Calculated properties

We ran rVV10 on hexagonal GaAs [P63/mmc, No. 194] and found that its lowest optical phonon frequency at Γ (imaginary shown as negative) is -129.3 cm-1.
When monoclinic BaTi2O5 [C2/m, No. 12] (-3% biaxial strain in the (001) plane) is calculated with SevenNet-0 (machine-learned potential), the strain-induced change in total energy is 16.16 meV per atom and the average of the two in-plane principal stresses (tension taken as positive) is -6.532 GPa.
We ran GGA-PBEsol on orthorhombic GaAl2As3 [Imm2, No. 44] (at 6 GPa) (remark: doubtful) and found that its electron effective mass is 0.31 m0.
When cubic YLu3Ni4Sb4 [P-43m, No. 215] (at 12 GPa) is calculated with GGA-PBEsol, the mean atomic volume is 18 Å3/atom.
When RuPI [P-6m2] is calculated with rev-vdW-DF2, the mass density is 6.767 g/cm^3, the average nearest-neighbour interatomic distance is 2.563 Å, the unit-cell parameter a is 3.509 Å, the c-axis lattice parameter is 11.92 Å and the ⟨d_NN⟩ (Ru site, 6-fold coordination) is 2.563 Å.
We ran DFT-LDA on PbGeMo2Te6 [R3] and found that its net magnetic moment μ is 0.4 μ_B/atom.
We ran GGA-PBE on a 2D slab of BiSbSTe2 and found that its mean in-plane stiffness (2D Young's modulus) is 54.46 N/m.
When 6H-SiC [P63mc, No. 186] is calculated with PET-MAD-S 1.6 (machine-learned potential), the mean atomic volume is 10 Å3/atom. Experimentally, SiC (P63mc) has a volume of 10.36 Å³/atom (6-layer polytype, diffraction).
We ran GGA-PBEsol on rhombohedral LiDy4ReCd2 [R-3m, No. 166] (remark: doubtful) and found that its DOS near E_F (about ±0.2 eV) is 3.505 states/eV per atom.
We ran GGA-PBE on monoclinic MgCd2ZnSe4 [Pm, No. 6] and found that its electron effective mass is 0.10 m0.
We ran GGA-PBEsol on tetragonal CdCoO2 [P-4m2, No. 115] (remark: not the ground state) and found that its lowest optical phonon frequency at Γ (imaginary shown as negative) is 89.95 cm-1.
We ran GGA-PBE on rhombohedral YInN2 [R-3m, No. 166] and found that its lowest optical phonon frequency at Γ (imaginary shown as negative) is 102.7 cm-1.